Simulation summary

[GGA-PBEsol] Ni3Sn2Bi2 (C2/m), biaxial ε∥ = -3%, (010) plane: strain energy = 15.63 meV/atom, mean in-plane normal stress in the tension-positive convention = -4.831 GPa
[rigid-ion Morse (force field)] CaZnO2 (P-4m2) (remark: without LO-TO splitting): top zone-centre optical mode = 585 cm^-1
[GGA-PBE] AgAsPCl (Pm), P = 1.5 GPa: lattice constant a = 4.033 angstrom, lattice parameter b = 3.663 angstrom, c-axis length = 11.33 angstrom, volumetric mass density = 5.021 g cm⁻³, average nearest-neighbor distance = 2.478 angstrom, average first-shell bond length around the As site = 2.852 angstrom
[r²SCAN] ScAl2B3N6 (P-6m2), lattice parameters set to GaAl2B3N6 values: D(E) averaged from about 0.4 eV below to about 0.4 eV above EF = 0.127 states/eV per atom
[MACE-MPA-0 (machine-learned potential)] Nb2RuCo (P4/mmm) (remark: not the ground state): G_VRH = 43.94 GPa, Hill Young's modulus EH = 122.9 GPa, C11 = 269.9 GPa, C12 = 157.6 GPa, C13 = 179.1 GPa, C33 = 237.7 GPa
[PW91] Ge5Sn7 (P3m1): cell volume per atom = 32 Å3/atom
[PBE+D3(BJ)] 2H-stannic sulfide (P-3m1), biaxial ε∥ = +2.4%, (0001) plane: strain energy = 10.94 meV/atom, mean in-plane normal stress in the tension-positive convention = 3.174 GPa
[PET-OMAD-S (machine-learned potential)] TiAl (titanium monoaluminide) (Cmmm), lattice parameters set to MoAl values: minimum optical phonon frequency ω_min at the Γ point (imaginary modes negative) = 158.2 cm^-1
[r²SCAN] Cu2Co3Ni3 (P-4m2): D(E) averaged from about 0.2 eV below to about 0.2 eV above EF = 0.929 states/eV per atom, spin polarization near the Fermi level = -69.58 %, largest atomic spin magnetic moment = 1.970 μB
[revPBE] Hf2Ti2S4TeSe3, 2D form, uniaxial Δa/a0 = -1.5%, with a the shortest lattice vector (remark: doubtful: the gap is so narrow that the bands may be crossed or inverted): calculated min. direct gap = 0.021 eV
[PBE+D3(BJ)] Ag7In3 (P3m1), biaxial ε∥ = -2.25%, (0001) plane: strain component in the direction normal to (0001) = 2.066 %
[GGA-PBE] InGaPAs (I212121), -1.5% strain along [010], no Poisson relaxation: strain energy = 1.566 meV/atom, uniaxial stress σ (positive in tension) = -1.368 GPa
[PBE+U] GdNiAg12 (Fm-3c): formation energy from the elements = 0.0 eV per atom
[GGA-PBEsol] GaAl3N4 (Pm), +1% biaxial strain in the (010) plane: cell volume per atom = 11 Å3/atom
[SevenNet-0 (machine-learned potential)] SnO2 (tin(IV) oxide) (P42/nmc): cell volume per atom = 12 Å3/atom; vs measured: SnO2 (P42/mnm): volume = 11.92 Å³/atom (diffraction)
[GGA-PBE] YSc3AlN5 (R3m): volumetric mass density = 4.624 g cm⁻³, average nearest-neighbor distance = 2.240 angstrom, lattice constant a = 3.199 angstrom, c-axis length = 38.99 angstrom, average Al-site bond length (6 nearest neighbors) = 2.165 angstrom
[r²SCAN] PtPb3Se2Te2 (Pm): volumetric mass density = 8.304 g cm⁻³, average nearest-neighbor distance = 2.755 angstrom, lattice constant a = 4.547 angstrom, lattice parameter b = 4.670 angstrom, c-axis length = 11.64 angstrom, conventional unit cell angle β = 95.78 deg
[PET-OMat-S (machine-learned potential)] FeCoPtNi (Pmmm): cell volume per atom = 12 Å3/atom
[HSE] zinc-blende ZnS: calculated band gap = 3.5 eV; vs measured: band gap = 3.6 eV (sphalerite)
[LAK] In2AlP3 (P-3m1), P3m1 ordering, 33% unlike pairs: D(E) averaged from about 0.4 eV below to about 0.4 eV above EF = 0.332 states/eV per atom
[MACE-MPA-0+D3(BJ) (machine-learned potential)] K2NaNb3Se9 (P3m1): minimum optical phonon frequency ω_min at the Γ point (imaginary modes negative) = -58.38 cm^-1
[DFT-LDA] WPtS3Te (P3m1) (remark: doubtful: it includes the strain energy of another functional's geometry): formation energy from the elements = -0.2 eV per atom
[GGA-PBE] Ni8GeSi7 (Pm), uniaxial strain ε = +2.4% along [001]: longest Ge–neighbour distance in the first coordination sphere = 2.711 angstrom, mean strain normal to the load axis = -0.790 %
[PBE+D3(BJ)] trigonal Te (P3121), +1% uniaxial strain along [11-20] (remark: without LO-TO splitting): top zone-centre optical mode = 127 cm^-1; vs measured: unstrained Te (trigonal, P3121): highest zone-centre phonon = 140 cm⁻¹ (300 K, Raman scattering)
[PET-OMat-S (machine-learned potential)] NiAs (P63/mmc), started as wurtzite: formation energy from the elements = 0.0 eV per atom; vs measured: NiAs (hexagonal, P63/mmc): formation enthalpy = -72 kJ/mol (298 K)
[GGA-PBEsol] clinopyroxene MgGeO3 (C2/c), +1.2% uniaxial strain along [001]: electron effective mass = 0.34 mₑ
[GGA-PBE] Hf3TiVN5 (Imm2) (remark: doubtful): formation energy from the elements = -1.6 eV per atom
[GLLB-SC] SiGe3O8 (C2), uniaxial strain ε = +1% along [010]: electron effective mass = 0.56 mₑ
[DFT-LDA] LaAgO2 (R-3m), uniaxial strain ε = -1% along [0001]: strain energy = 0.915 meV/atom, uniaxial stress σ (positive in tension) = -1.546 GPa
[r²SCAN] vacancy-ordered double perovskite caesium hexachloroplumbate(IV): calculated band gap = 1.7 eV
[GGA-PBEsol] VWN2 (Pmm2): longest V–neighbour distance in the first coordination sphere = 2.102 angstrom
[GGA-PBE] zinc-blende SnGe, +1.5% [110]/[001] shear strain: average nearest-neighbor distance = 2.681 angstrom, minimum distance from Ge to its nearest neighbors = 2.681 angstrom, longest Ge–neighbour distance in the first coordination sphere = 2.694 angstrom